Calculated properties

1. La$_{3}$CuAl$_{3}$Ge$_{2}$ (#189): DFT (r2SCAN) atomic volume 22.6 Å³/atom
2. Cs$_{2}$NpS$_{2}$Cl$_{2}$ (#139): r2SCAN+rVV10 atomic volume 34.3 Å³/atom
3. K4Y3US8 (R-3m, No. 166): r2SCAN+rVV10 atomic volume 25.9 Å³/atom
4. Cs3Sb2I9 (P63/mmc): r2SCAN+rVV10 atomic volume 44.7 Å³/atom [experiment: Cs3Sb2I9 (P-3m1): volume = 45.73 Å³/atom (diffraction)]